{"formula": "NbMg6Sb2N9", "sg": "C2/m, monoclinic", "xc": "r2SCAN+rVV10", "E_f [eV/atom]": -0.8}
{"formula": "alpha-lanthanum metaborate", "xc": "PBEsol", "volume [Å^3/atom]": 10, "measured": "volume = 10.60 Å³/atom (diffraction)"}
{"formula": "VCuO3", "sg": "C2/m, monoclinic", "xc": "r2SCAN", "bulk modulus B_0 [GPa]": 107}
{"formula": "MoNbO4", "sg": "Pbcn, orthorhombic", "xc": "r2SCAN", "total magnetic moment per atom [μB/atom]": 0.0}
{"formula": "Bi3KO3SIF", "sg": "P21/m, monoclinic", "case": "(102) surface plane", "xc": "r2SCAN+rVV10", "surface energy γ [J m-2]": 0.6}
{"formula": "silicon monotelluride", "sg": "Cmc21, orthorhombic", "case": "(010) surface plane", "xc": "r2SCAN+rVV10", "surface energy γ [J m-2]": 0.2}
{"formula": "Pd3IrSb4", "sg": "P-3m1, trigonal", "xc": "r2SCAN", "theoretical density [g cm⁻³]": 10.17, "signed distance to the hull of all other phases (positive above) [meV per atom]": 56, "cohesive energy (E_coh) [eV/atom]": 4.08, "electronic density of states at the Fermi level N(E_F) [per eV per atom]": 0.44}
{"formula": "V3Sc2C4", "sg": "I4/m, tetragonal", "xc": "r2SCAN", "total magnetic moment per atom [μB/atom]": 0.0}
{"formula": "Cu3B2O6", "sg": "P-1", "case": "(10-2) surface", "xc": "r2SCAN+U+rVV10", "valence band maximum below the vacuum level [eV]": 5.6}
{"formula": "SnPtGe", "sg": "P21/c, monoclinic", "xc": "r2SCAN", "volume [Å^3/atom]": 21}
{"formula": "TbS3H3", "sg": "P63/m, hexagonal", "xc": "HSE06", "theoretical density [g cm⁻³]": 3.84, "signed distance to the hull of all other phases (positive above) [meV per atom]": 23}
{"formula": "InBiTeO6", "sg": "P312, trigonal", "xc": "r2SCAN", "volume [Å^3/atom]": 14}
{"formula": "scandium vanadate", "sg": "P2/c, monoclinic", "xc": "r2SCAN+rVV10", "total magnetic moment per atom [μB/atom]": 0.0}
{"formula": "niccolite (nickel arsenide)", "case": "(11-24) surface plane, NM calculation", "xc": "r2SCAN", "surface energy γ [J m-2]": 1.0}
{"formula": "SnCaSr2Na2O6", "sg": "Fddd, orthorhombic", "xc": "r2SCAN", "theoretical density [g cm⁻³]": 4.71, "signed distance to the hull of all other phases (positive above) [meV per atom]": 78, "cohesive energy (E_coh) [eV/atom]": 4.76}
{"formula": "NaSiO(OH)3", "sg": "P213", "xc": "r2SCAN+rVV10", "E_f [eV/atom]": -1.9}
{"formula": "double perovskite MgLa2GeO6", "xc": "HSE06", "static relative permittivity": 27}
{"formula": "Al2TaVN4", "sg": "Pmmn", "case": "(001) surface", "xc": "r2SCAN", "E_vac − E_F [eV]": 2.9}
{"formula": "Al3Co", "sg": "Pnma, orthorhombic", "case": "(001) surface plane, NM calculation", "xc": "r2SCAN", "remark": "perhaps lowered by a distortion", "surface energy γ [J m-2]": 1.4}
{"formula": "Bi2SnGa2", "sg": "I4/mmm, tetragonal", "case": "(101) surface plane", "xc": "RPBE", "remark": "perhaps lowered by a distortion", "surface energy γ [J m-2]": 0.2}
{"formula": "TaAg3Se4", "sg": "I-42m, tetragonal", "xc": "r2SCAN+rVV10", "theoretical density [g cm⁻³]": 6.48, "signed distance to the hull of all other phases (positive above) [meV per atom]": 70, "cohesive energy (E_coh) [eV/atom]": 3.95}
{"formula": "Rh3CaAs2", "sg": "C2/m, monoclinic", "xc": "r2SCAN", "volume [Å^3/atom]": 17}
{"formula": "Ta8CoSiSb4H2", "sg": "I422", "xc": "r2SCAN", "theoretical density [g cm⁻³]": 12.03, "signed distance to the hull of all other phases (positive above) [meV per atom]": 350, "cohesive energy (E_coh) [eV/atom]": 5.45, "electronic density of states at the Fermi level N(E_F) [per eV per atom]": 0.68}
{"formula": "Li2Bi2GaO5(OH)5", "sg": "P1", "xc": "r2SCAN+D4", "shear modulus G [GPa]": 28, "modulus of elasticity [GPa]": 74}
{"formula": "Sn3Mg2O8", "sg": "P-1, triclinic", "xc": "NEVPT2", "Ni²⁺ ³A_2 → ³T_2 transition energy [eV]": 0.81, "position of the ³A_2(³F) → ³T_1(³F) band of Ni²⁺ [eV]": 1.41, "ligand-field excitation energy to the ³T_1(P) state of nickel(II) [eV]": 3.07}
{"formula": "MgBaCsF5", "sg": "P4/nmm, tetragonal", "xc": "r2SCAN+rVV10", "bulk modulus B_0 [GPa]": 56}
{"formula": "Be12GeSi8B3C9N3", "sg": "P31m, trigonal", "case": "H interstitial", "xc": "the study of a defect (r2SCAN, against HSE06's band edges)", "defect formation energy at mid-gap under the most favorable growth conditions [eV]": 2.01}
{"formula": "CsSbTeSe", "sg": "R3m", "xc": "r2SCAN+rVV10", "E_f [eV/atom]": -0.7}
{"formula": "Pa2GeO6", "sg": "P-1, triclinic", "xc": "r2SCAN", "total magnetic moment per atom [μB/atom]": 0.0}
{"formula": "Al2Tl2Cd2Ti9C5", "sg": "R3m, rhombohedral", "xc": "r2SCAN+rVV10", "bulk modulus B_0 [GPa]": 133}
{"formula": "SnBa4Te5", "sg": "I4, tetragonal", "xc": "HSE06", "E_f [eV/atom]": -1.7}
{"formula": "Rh2Co4CuTe12", "sg": "C2/m, monoclinic", "xc": "r2SCAN+rVV10", "E_f [eV/atom]": -0.2}